SrSc2O4 (space group Pnma)
functional: DD-r²SCANH with spin-orbit coupling
calculated energy gap: 6.18 eV

AgP3Se6 (space group C2)
functional: HSE06
calculated energy gap: 1.48 eV

KAg2BiS3 (space group P-1)
functional: HSE06 with spin-orbit coupling
calculated energy gap: 1.91 eV

YPtCu (space group Imm2)
functional: r²SCAN+rVV10
calculated energy gap: 0.00 eV

ordered CdTe0.8Se0.2 (space group P3m1), start: r²SCAN
functional: GW (G0W0 from r²SCAN)
calculated energy gap: 1.36 eV
experiment: CdTe0.8Se0.2 (alloy, F-43m): band gap = 1.43 eV (photoluminescence)

Ag16Ge7O21(CO3) (space group P1), no spin
functional: HSE06
calculated energy gap: 1.42 eV

SrAl2O4 (space group P21)
functional: DD-RSH-CAM with spin-orbit coupling
calculated energy gap: 8.28 eV
experiment: band gap = 6.5 eV

Na2SnSe3 (space group P21/c)
functional: DD-r²SCANH with spin-orbit coupling
calculated energy gap: 2.84 eV

NbMg2N3 (space group C2/m)
functional: HSE06
calculated energy gap: 1.78 eV

Tl3BS3 (space group P21/m)
functional: HSE06
calculated energy gap: 1.50 eV

BaHCl3 (space group P21/m)
functional: HSE06
calculated energy gap: 6.99 eV

In2GeTe (space group I-42d), start: HSE06
functional: GW (G0W0 from HSE06)
calculated energy gap: 0.46 eV

Sm3SbO3 (space group C2/m)
functional: HSE06
remark: 4f levels left out
calculated energy gap: 1.08 eV

Nb7NiBa8O28 (space group Cm)
functional: HSE06
calculated energy gap: 2.18 eV

BeAg2SiTe4 (space group I-4)
functional: HSE06
calculated energy gap: 1.70 eV

NbZr16Pb15O48 (space group P1)
functional: HSE06
calculated energy gap: 1.45 eV